Calculated properties

According to DFT (PBEsol), GaB$_2$N$_2$P [I$\bar{4}$m2] has a unit cell dimension a of 2.976 Å, a unit-cell edge length c of 12.93 Å, a calculated density of 4.361 g cm⁻³, a mean nearest-neighbor separation of 1.772 Å, a minimum first-shell distance around Ga of 1.920 Å and a maximum distance from Ga to its first-shell neighbors of 1.920 Å.
At the r2SCAN meta-GGA level, KCaScF$_6$ [P$\bar{6}$] shows a unit cell dimension a of 6.138 Å, a unit-cell edge length c of 3.364 Å, a calculated density of 3.603 g cm⁻³ and a mean nearest-neighbor separation of 2.240 Å.
At the r2SCAN meta-GGA level, Ag2CdGeTe4 [I-42m] shows a unit cell dimension a of 6.361 Å, a unit-cell edge length c of 12.76 Å, a calculated density of 5.863 g cm⁻³ and a mean nearest-neighbor separation of 2.693 Å.
At the r2SCAN meta-GGA level, Ti$_2$Pt$_2$Ni$_2$InAl [P$\bar{4}$m2] (+1% uniaxial strain along [001]) shows a unit cell dimension a of 4.224 Å, a unit-cell edge length c of 6.579 Å, a calculated density of 10.54 g cm⁻³, a mean nearest-neighbor separation of 2.624 Å, a minimum first-shell distance around Al of 2.569 Å and a maximum distance from Al to its first-shell neighbors of 2.594 Å.
According to DFT (PBEsol), Au$_2$InSnSb$_2$ [R3m] has a unit cell dimension a of 4.685 Å, a unit-cell edge length c of 23.63 Å, a calculated density of 9.662 g cm⁻³ and a mean nearest-neighbor separation of 2.871 Å.
At the r2SCAN+D3(BJ) level, β-V$_2$O$_5$ (+1.2% biaxial strain in the (001) plane) shows a unit cell dimension a of 6.342 Å, a b lattice parameter of 3.577 Å, a unit-cell edge length c of 6.994 Å, a calculated density of 3.807 g cm⁻³, a mean nearest-neighbor separation of 1.694 Å and a minimum first-shell distance around O of 1.560 Å. When V2O5 (beta, monoclinic high-pressure polymorph, P21/m) is measured, a = 7.114 Å (powder, crystal structure data from earlier work, on the paper's own axes). When unstrained V2O5 (rhombic, Pmmn) is measured, the density is 3.357 g/cm³ (291 K).
At the DFT (PBEsol) level, AgTeO [P1] shows a unit cell dimension a of 4.197 Å, a b lattice parameter of 4.602 Å, a unit-cell edge length c of 6.451 Å, a calculated density of 7.192 g cm⁻³, a mean nearest-neighbor separation of 2.183 Å and a minimum first-shell distance around O of 1.895 Å.
According to HSE06 hybrid DFT, YP$_5$ [P2$_1$/m] (+0.8% uniaxial strain along [010]) has a unit cell dimension a of 4.938 Å, a b lattice parameter of 9.460 Å, a unit-cell edge length c of 5.337 Å, a calculated density of 3.321 g cm⁻³, a mean nearest-neighbor separation of 2.295 Å and a minimum first-shell distance around Y of 2.935 Å.
According to r2SCAN meta-GGA, Ti3GaC [Cmcm] (-2.4% uniaxial strain along [001]) has a unit cell dimension a of 3.147 Å, a b lattice parameter of 10.75 Å, a unit-cell edge length c of 8.200 Å, a calculated density of 5.395 g cm⁻³, a mean nearest-neighbor separation of 2.220 Å and a minimum first-shell distance around Ti of 2.101 Å.
At the r2SCAN meta-GGA level, GaAl3N4 [P-4m2] (-1.2% biaxial strain in the (001) plane) shows a unit cell dimension a of 3.078 Å, a unit-cell edge length c of 8.899 Å, a calculated density of 4.072 g cm⁻³, a mean nearest-neighbor separation of 1.891 Å, a minimum first-shell distance around Al of 1.880 Å and a maximum distance from Al to its first-shell neighbors of 1.889 Å.
At the r2SCAN meta-GGA level, NbPt$_4$ [I4/m] shows a unit cell dimension a of 6.304 Å, a unit-cell edge length c of 3.929 Å, a calculated density of 18.58 g cm⁻³ and a mean nearest-neighbor separation of 2.776 Å.
At the HSE06 hybrid DFT level, CdZn$_4$S$_3$Te$_2$ [R3m] (at 4 GPa) shows a unit cell dimension a of 4.020 Å, a unit-cell edge length c of 49.53 Å, a calculated density of 5.212 g cm⁻³, a mean nearest-neighbor separation of 2.379 Å, a minimum first-shell distance around Te of 2.543 Å and a maximum distance from Te to its first-shell neighbors of 2.754 Å.
According to HSE06 hybrid DFT, AgZnGaSe$_3$ [Cm] has a unit cell dimension a of 13.62 Å, a b lattice parameter of 4.028 Å, a unit-cell edge length c of 5.952 Å, a calculated density of 5.422 g cm⁻³, a mean nearest-neighbor separation of 2.451 Å and a lattice parameter β (conventional cell) of 115.8 degrees.
At the rev-vdW-DF2 level, GeP [P$\bar{3}$m1] shows a unit cell dimension a of 3.708 Å, a unit-cell edge length c of 6.818 Å, a calculated density of 4.237 g cm⁻³, a mean nearest-neighbor separation of 2.382 Å and a minimum nearest-neighbour distance for Ge of 2.382 Å. Measurements on GeP (tetragonal high-pressure phase (distorted NaCl), quenched, I4mm) find a density of 4.9 g/cm³ (X-ray density).
At the r2SCAN meta-GGA level, Pt$_3$CuAl$_2$ [P3m1] shows a unit cell dimension a of 2.833 Å, a unit-cell edge length c of 12.66 Å, a calculated density of 13.26 g cm⁻³, a mean nearest-neighbor separation of 2.554 Å, a minimum first-shell distance around Cu of 2.616 Å and a maximum distance from Cu to its first-shell neighbors of 2.833 Å.
At the DFT (PBEsol) level, Sc3Ni2Zn [P4/mmm] shows a unit cell dimension a of 3.181 Å, a unit-cell edge length c of 9.563 Å, a calculated density of 5.451 g cm⁻³, a mean nearest-neighbor separation of 2.728 Å, a minimum first-shell distance around Zn of 2.850 Å and a maximum distance from Zn to its first-shell neighbors of 3.238 Å.